Task: estimate the PBEsol result for Hf2ZrC3 (space group P-3m1).
Answer: ΔE_f -1.0 eV/atom

Q: What does rigid-ion Morse (force field) give for tetragonal ordered Zr₀.₅Ti₀.₅O₂ (space group I-4m2)?
A: The Θ_D (elastic) is 597.3 K.

Task: estimate the revPBE result for the tetragonal O4 Si1 Ti1(110) surface (space group I4₁md) (4.4 Å thick film).
Answer: ionisation energy 7.7 eV

Task: estimate the SevenNet-l3i5 (machine-learned potential) result for the tetragonal O6 Sc1 Sr2 V1(100) surface (space group I4/m) (5.5 Å thick film).
Answer: surface energy σ 0.7 J/m^2

Task: estimate the PBEsol result for Sc2InGaO6 (space group R3) (remark: doubtful).
Answer: m_h* (harmonic average over directions) 1.469 m_0

Q: What does PW91 give for rhombohedral ordered Mg₁.₅Cd₀.₅Sn₀.₅Si₀.₅O₄ (space group R3m) (remark: doubtful: it includes the strain energy of another functional's geometry)?
A: The mixing energy relative to Mg₄SnSiO₈ and Cd₄SnSiO₈ in the F-43m structure is 28.80 meV per atom.

Task: estimate the PBE result for the rhombohedral In1 O4 Sc1 Zn1(11-20) surface (space group R3m) (5.2 Å thick film).
Answer: theoretical smallest valence-to-conduction band gap at the same k-point 1.613 eV

Q: What does PET-OMat-S (machine-learned potential) give for hexagonal Mo1 N1 (space group P6₃/mmc)?
A: The ΔE_f is -0.5 eV/atom.
As measured, Mo1 N1 (phase not stated) has a formation enthalpy of -17 kcal/mol, or -0.369 eV/atom.

Q: What does r²SCAN+D3(BJ) give for the neutral point defect V_Se (next to 3 Ti) in trigonal S4 Se2 Sn2 Ti1 (space group P3m1) (36-site supercell, all Δμ = 0 relative to the elemental phases)?
A: The ΔE_f is 2.3 eV.

Q: What does r²SCAN+SOC give for an isolated sheet of trigonal Bi1 I1 Te1 (space group P3m1) (2 ML) (remark: doubtful)?
A: The ionisation energy is 6.0 eV.

Task: estimate the PET-MAD-S 1.6 (machine-learned potential) result for the hexagonal Ca1 Cu1 P1(11-20) surface (space group P6₃/mmc) (6.0 Å thick film).
Answer: surface energy σ 1.3 J/m^2

Q: What does PBEsol give for the neutral point defect V_Zn (site 1 of 3) in trigonal ordered Cd₀.₂₅Zn₀.₇₅O (space group P3m1) (32-site supercell, all Δμ = 0 relative to the elemental phases)?
A: The ΔE_f is 5.5 eV.

Task: estimate the BLYP result for monoclinic Cu2 Ni1 Pt1 (space group Cm).
Answer: average DOS within approximately ±0.2 eV of the Fermi level 0.861 states/eV per atom, ⟨v_F⟩ 2.784 10⁵ m/s and highest spin magnetic moment among all atomic sites 0.000 μ_B

Task: estimate the HSE06 result for the chalcopyrite AgGaSe₂(110) surface (4.2 Å thick film).
Answer: theoretical smallest valence-to-conduction band gap at the same k-point 3.330 eV
As measured, bulk AgGaSe2 (I-42d) has a band gap of 1.83 eV.

Q: What does RPBE give for orthorhombic Ge1 Mg1 O4 Zn1 (space group Imma)?
A: The theoretical energy band gap is 2.0 eV.

Task: estimate the PBE result for cubic F6 Sc1 Y1 (space group Fm-3m) (remark: doubtful).
Answer: conduction-band effective mass 2.05 m_0

Task: estimate the PBEsol result for the neutral point defect V_N in tetragonal C2 Hf2 N1 Ti1 (space group I4mm) (30 atoms per supercell).
Answer: average DOS within approximately ±0.4 eV of the Fermi level 0.228 states/eV per atom

Task: estimate the PBE result for a (10-10)-oriented film of As1 Ga1 (approx. thickness 10 Å, P instead of the outermost As).
Answer: ionisation energy 5.2 eV

Q: What does PET-OMat-S (machine-learned potential) give for tetragonal Cu1 O1 (space group P4₂/mmc)?
A: The average volume per atom is 11 Å³ per atom.
Experiment gives Cu1 O1 (C2/c) a volume of 10.13 Å³/atom (diffraction).

Task: estimate the PBE+rVV10L result for the tetragonal ordered Ba₀.₅Sr₀.₅O(110) surface (space group P4/mmm) (10.9 Å thick film) (remark: doubtful: it includes the strain energy of another functional's geometry).
Answer: surface energy σ 0.5 J/m^2

Task: estimate the LDA result for an isolated sheet of trigonal S4 Ta2 Zn1 (space group P-3m1) (2 ML) (remark: doubtful).
Answer: workfunction 5.6 eV

Q: What does PBEsol give for Ga3As2Sb (space group I-4m2)?
A: The theoretical energy band gap is 0.0 eV.

Task: estimate the rev-vdW-DF2 result for an isolated sheet of CdI2-type FeBr₂ (3 ML).
Answer: workfunction 5.4 eV

Q: What does r2SCAN give for AcCl3 (space group P63/m)?
A: The a is 7.710 Å and the lattice parameter c is 4.567 Å.
In the lab, it shows a = 7.64, c = 4.56 Å (hexagonal).

Q: What does SevenNet-0+D3(BJ) (machine-learned potential) give for tetragonal ordered Hf₀.₂₅Zr₀.₂₅Ti₀.₅O₂ (space group I-4)?
A: The average volume per atom is 11 Å³ per atom.

Task: estimate the PBEsol result for the tetragonal Si2 Th1(110) surface (space group I4₁/amd) (7.2 Å thick film).
Answer: surface energy σ 1.1 J/m^2

Q: What does PET-MAD-S 1.6 (machine-learned potential) give for monoclinic Bi1 Cu4 P3 S4 (space group Pm)?
A: The ΔE_f is -0.3 eV/atom.

Task: estimate the r²SCAN+rVV10 result for r-BN.
Answer: m_h* (harmonic average over directions) 0.937 m_0

Task: estimate the LAK result for GaIn2P2As (space group Cm) (remark: doubtful: it includes the strain energy of another functional's geometry).
Answer: ΔE_f -0.5 eV/atom

Task: estimate the PBEsol+D3(BJ) result for the (110) surface of zinc-blende ZnSe (space group F-43m) (14.2 Å film).
Answer: electron affinity χ 4.2 eV
When the (110) surface of ZnSe (F-43m) is measured, the electron affinity is 4.12 eV ((110) face, photoemission ionisation energy minus band gap).

Task: estimate the MACE-MPA-0 (machine-learned potential) result for the point defect N_S in defect chalcopyrite ZnGa₂S₄ (1 of 20 replaced).
Answer: energy of substitution 2.4 eV

Task: estimate the LAK result for In substituting for Ga in GaAlO3 (space group R3c) (1 in 8) (remark: doubtful: it includes the strain energy of another functional's geometry).
Answer: energy of substitution 1.2 eV